Calculated properties

formula, space group, theory, remark, result, experiment
SnGe5Si2, I-4, PBEsol, -, modulus of rigidity (Hill average) 47.38 GPa; Young's modulus (Voigt–Reuss–Hill average) 116.1 GPa; elastic constant C11 117.0 GPa; elastic constant C12 46.76 GPa; elastic constant C13 47.47 GPa; elastic constant C33 116.5 GPa, -
Cd3Zn2S3Te2, Cm, PET-OMat-S (machine-learned potential), -, modulus of rigidity (Hill average) 19.62 GPa; Young's modulus (Voigt–Reuss–Hill average) 51.84 GPa; ν_VRH 0.321; longitudinal sound velocity vl (polycrystalline) 3.863 km s⁻¹; transverse sound velocity vt of the polycrystalline aggregate 1.982 km s⁻¹; Debye temperature ΘD from the average sound velocity 219.7 K, -
Rb2KRhCl6, P-3m1, rev-vdW-DF2, -, modulus of rigidity (Hill average) 7.03 GPa; Young's modulus (Voigt–Reuss–Hill average) 17.29 GPa; elastic constant C11 25.65 GPa; elastic constant C12 7.18 GPa; elastic constant C13 2.46 GPa, -
Hg4Zn2Se3Te2S, Cm, Stillinger-Weber (force field), -, modulus of rigidity (Hill average) 18.93 GPa; Young's modulus (Voigt–Reuss–Hill average) 50.98 GPa; frequency of the highest optical mode at Γ in the computed cell 396.8 cm-1; mixing energy relative to Hg4Zn2Se3Te3 and Hg4Zn2Se3S3 in the P3m1 structure 4.005 meV atom⁻¹; ν_VRH 0.346; longitudinal sound velocity vl (polycrystalline) 3.303 km s⁻¹, -
Lu4SiCCl4, P2/m, SevenNet-l3i5+D3(BJ) (machine-learned potential), -, modulus of rigidity (Hill average) 19.75 GPa; Young's modulus (Voigt–Reuss–Hill average) 50.96 GPa; frequency of the highest optical mode at Γ in the computed cell 406.8 cm-1; mixing energy relative to Lu2CCl2 and Lu2SiCl2 in the R-3m structure 60.35 meV atom⁻¹; ν_VRH 0.290, -
AlGeSe, C2/m, PET-OMat-S+D3(BJ) (machine-learned potential), -, modulus of rigidity (Hill average) 20.72 GPa; Young's modulus (Voigt–Reuss–Hill average) 51.88 GPa; ν_VRH 0.252, -
Sr2Sc2CuAgTe6, Amm2, PET-OMAD-S (machine-learned potential), -, modulus of rigidity (Hill average) 19.04 GPa; Young's modulus (Voigt–Reuss–Hill average) 49.54 GPa; frequency of the highest optical mode at Γ in the computed cell 214.2 cm-1; mixing energy relative to SrScCuTe3 and SrScAgTe3 in the Cmcm structure 0.693 meV atom⁻¹; ν_VRH 0.301; longitudinal sound velocity vl (polycrystalline) 3.315 km s⁻¹, -
Sr2YAgSe4, P2/m, PET-OMAD-S (machine-learned potential), -, modulus of rigidity (Hill average) 23.18 GPa; Young's modulus (Voigt–Reuss–Hill average) 60.73 GPa; frequency of the highest optical mode at Γ in the computed cell 193.2 cm-1; ν_VRH 0.310; longitudinal sound velocity vl (polycrystalline) 3.933 km s⁻¹; transverse sound velocity vt of the polycrystalline aggregate 2.063 km s⁻¹, -
RbTlIn2I3Cl, Pm, HSE06, -, modulus of rigidity (Hill average) 4.41 GPa; Young's modulus (Voigt–Reuss–Hill average) 11.38 GPa; frequency of the highest optical mode at Γ in the computed cell 112.4 cm-1; ν_VRH 0.292; longitudinal sound velocity vl (polycrystalline) 1.847 km s⁻¹; transverse sound velocity vt of the polycrystalline aggregate 1.002 km s⁻¹, -
HgZn3S4, Amm2, PBEsol, -, modulus of rigidity (Hill average) 26.95 GPa; Young's modulus (Voigt–Reuss–Hill average) 71.93 GPa; ν_VRH 0.335; longitudinal sound velocity vl (polycrystalline) 4.537 km s⁻¹; transverse sound velocity vt of the polycrystalline aggregate 2.262 km s⁻¹; Debye temperature ΘD from the average sound velocity 275.2 K, -
CaMg5Cu2, Immm, PET-MAD-S 1.6 (machine-learned potential), -, modulus of rigidity (Hill average) 19.36 GPa; Young's modulus (Voigt–Reuss–Hill average) 50.14 GPa; ν_VRH 0.295; longitudinal sound velocity vl (polycrystalline) 4.910 km s⁻¹; transverse sound velocity vt of the polycrystalline aggregate 2.648 km s⁻¹; Debye temperature ΘD from the average sound velocity 315.5 K, -
Y3NiZn2, P2/m, MACE-MPA-0 (machine-learned potential), -, modulus of rigidity (Hill average) 29.79 GPa; Young's modulus (Voigt–Reuss–Hill average) 77.03 GPa; ν_VRH 0.293; longitudinal sound velocity vl (polycrystalline) 4.175 km s⁻¹; transverse sound velocity vt of the polycrystalline aggregate 2.259 km s⁻¹; Debye temperature ΘD from the average sound velocity 269.4 K, -
Sc2Pt2In, P4/mbm, PBEsol, -, modulus of rigidity (Hill average) 44.33 GPa; Young's modulus (Voigt–Reuss–Hill average) 119.2 GPa; elastic constant C11 184.8 GPa; elastic constant C12 111.2 GPa; elastic constant C13 102.9 GPa; elastic constant C33 154.8 GPa, -
CsMgBi, P4/nmm, PET-MAD-S 1.6 (machine-learned potential), -, modulus of rigidity (Hill average) 11.92 GPa; Young's modulus (Voigt–Reuss–Hill average) 29.28 GPa; elastic constant C11 41.67 GPa; elastic constant C12 5.64 GPa; elastic constant C13 10.50 GPa; elastic constant C33 26.54 GPa, -
Tl7InTe4, P3m1, PET-OMAD-S (machine-learned potential), -, modulus of rigidity (Hill average) 10.67 GPa; Young's modulus (Voigt–Reuss–Hill average) 27.62 GPa; frequency of the highest optical mode at Γ in the computed cell 112.7 cm-1; mixing energy relative to In2Te and Tl2Te in the P-3m1 structure 2.193 meV atom⁻¹; ν_VRH 0.295; longitudinal sound velocity vl (polycrystalline) 2.061 km s⁻¹, -
V2Nb2C3Si, P3m1, PET-OMat-S (machine-learned potential), -, modulus of rigidity (Hill average) 141.4 GPa; Young's modulus (Voigt–Reuss–Hill average) 351.9 GPa; elastic constant C11 397.9 GPa; elastic constant C12 130.4 GPa; elastic constant C13 154.1 GPa; elastic constant C33 388.6 GPa, -
Pd2Pt8Ag, C2/m, PET-OMat-S (machine-learned potential), -, modulus of rigidity (Hill average) 46.90 GPa; Young's modulus (Voigt–Reuss–Hill average) 131.1 GPa; frequency of the highest optical mode at Γ in the computed cell 185.7 cm-1; ν_VRH 0.398; longitudinal sound velocity vl (polycrystalline) 3.902 km s⁻¹; transverse sound velocity vt of the polycrystalline aggregate 1.608 km s⁻¹, -
ZrInSn2, P4/mmm, MACE-MPA-0 (machine-learned potential), -, modulus of rigidity (Hill average) 25.84 GPa; Young's modulus (Voigt–Reuss–Hill average) 69.50 GPa; elastic constant C11 99.69 GPa; elastic constant C12 66.59 GPa; elastic constant C13 40.48 GPa; elastic constant C33 187.4 GPa, -
InAlBSb3, Cm, SevenNet-0 (machine-learned potential), -, modulus of rigidity (Hill average) 11.90 GPa; Young's modulus (Voigt–Reuss–Hill average) 33.08 GPa; frequency of the highest optical mode at Γ in the computed cell 481.5 cm-1; ν_VRH 0.389; calculated Vickers hardness (empirical relation) 1.797 GPa; longitudinal sound velocity vl (polycrystalline) 3.521 km s⁻¹, -
MnGeS4, C2/m, LDA, doubtful: it relaxed to a cell whose proportions differ from the given one's by over 8%, modulus of rigidity (Hill average) 32.33 GPa; Young's modulus (Voigt–Reuss–Hill average) 81.45 GPa; ν_VRH 0.260, -
Fe3Pt, P6_3/mmc, MEAM (force field), -, modulus of rigidity (Hill average) 58.59 GPa; Young's modulus (Voigt–Reuss–Hill average) 160.1 GPa; elastic constant C11 286.2 GPa; elastic constant C12 177.8 GPa; elastic constant C13 138.3 GPa; elastic constant C33 319.8 GPa, -
HfTaC2, P4/nmm, PET-OMat-S (machine-learned potential), -, modulus of rigidity (Hill average) 186.0 GPa; Young's modulus (Voigt–Reuss–Hill average) 453.4 GPa; elastic constant C11 507.8 GPa; elastic constant C12 186.6 GPa; elastic constant C13 109.9 GPa; elastic constant C33 590.7 GPa, "HfTaC2 (alloy, Fm-3m): Young's modulus = 549 GPa (95.7% dense)"
LaY3Hf2Zr2O14, C2/m, SevenNet-0 (machine-learned potential), -, modulus of rigidity (Hill average) 81.94 GPa; Young's modulus (Voigt–Reuss–Hill average) 210.5 GPa; frequency of the highest optical mode at Γ in the computed cell 769.0 cm-1; mixing energy relative to LaY3Hf4O14 and LaY3Zr4O14 in the R-3m structure -0.926 meV atom⁻¹; ν_VRH 0.285; longitudinal sound velocity vl (polycrystalline) 6.497 km s⁻¹, -
BaAu2InBi, I-4m2, PET-OMat-S (machine-learned potential), -, modulus of rigidity (Hill average) 17.21 GPa; Young's modulus (Voigt–Reuss–Hill average) 46.67 GPa; elastic constant C11 76.76 GPa; elastic constant C12 36.78 GPa; elastic constant C13 44.99 GPa; elastic constant C33 78.98 GPa, -
Cd2MnNbO6, C2, PBEsol, not the ground state, modulus of rigidity (Hill average) 68.19 GPa; Young's modulus (Voigt–Reuss–Hill average) 178.3 GPa; frequency of the highest optical mode at Γ in the computed cell 758.2 cm-1; maximum local spin moment 3.237 μ_B; ν_VRH 0.307; longitudinal sound velocity vl (polycrystalline) 6.023 km s⁻¹, -
Hf2RePt, Cmmm, PET-OMat-S (machine-learned potential), -, modulus of rigidity (Hill average) 83.80 GPa; Young's modulus (Voigt–Reuss–Hill average) 219.0 GPa; elastic constant C11 306.4 GPa; elastic constant C12 130.2 GPa; elastic constant C13 134.1 GPa; elastic constant C33 288.3 GPa, -
Au4Ag, I4/m, PET-MAD-S 1.6 (machine-learned potential), -, modulus of rigidity (Hill average) 23.94 GPa; Young's modulus (Voigt–Reuss–Hill average) 67.18 GPa; elastic constant C11 143.9 GPa; elastic constant C12 100.4 GPa; elastic constant C13 103.7 GPa; elastic constant C33 136.8 GPa, -
K2InGaS4, Pc, MACE-MPA-0 (machine-learned potential), -, modulus of rigidity (Hill average) 13.56 GPa; Young's modulus (Voigt–Reuss–Hill average) 34.64 GPa; frequency of the highest optical mode at Γ in the computed cell 360.0 cm-1; mixing energy relative to KInS2 and KGaS2 in the Pna21 structure -1.138 meV atom⁻¹; ν_VRH 0.278; longitudinal sound velocity vl (polycrystalline) 3.914 km s⁻¹, -
Rh3GeBi2, Cmc2_1, MACE-MPA-0 (machine-learned potential), -, modulus of rigidity (Hill average) 37.11 GPa; Young's modulus (Voigt–Reuss–Hill average) 99.40 GPa; ν_VRH 0.339; longitudinal sound velocity vl (polycrystalline) 3.659 km s⁻¹; transverse sound velocity vt of the polycrystalline aggregate 1.805 km s⁻¹; Debye temperature ΘD from the average sound velocity 224.4 K, -
CoNi5Al9, R3, PET-OMat-S (machine-learned potential), -, modulus of rigidity (Hill average) 81.54 GPa; Young's modulus (Voigt–Reuss–Hill average) 203.1 GPa; frequency of the highest optical mode at Γ in the computed cell 392.8 cm-1; mixing energy relative to Co2Al3 and Ni2Al3 in the P-3m1 structure -3.201 meV atom⁻¹; ν_VRH 0.245; longitudinal sound velocity vl (polycrystalline) 7.109 km s⁻¹, -
Cs4H2FBr, Pmmm, PBEsol, -, modulus of rigidity (Hill average) 7.09 GPa; Young's modulus (Voigt–Reuss–Hill average) 18.17 GPa; frequency of the highest optical mode at Γ in the computed cell 613.8 cm-1; ν_VRH 0.282; longitudinal sound velocity vl (polycrystalline) 2.482 km s⁻¹; transverse sound velocity vt of the polycrystalline aggregate 1.367 km s⁻¹, -
Mg2CdN2, I4/mmm, PET-OMAD-S (machine-learned potential), -, modulus of rigidity (Hill average) 66.46 GPa; Young's modulus (Voigt–Reuss–Hill average) 166.3 GPa; elastic constant C11 234.1 GPa; elastic constant C12 20.96 GPa; elastic constant C13 44.67 GPa; elastic constant C33 334.8 GPa, -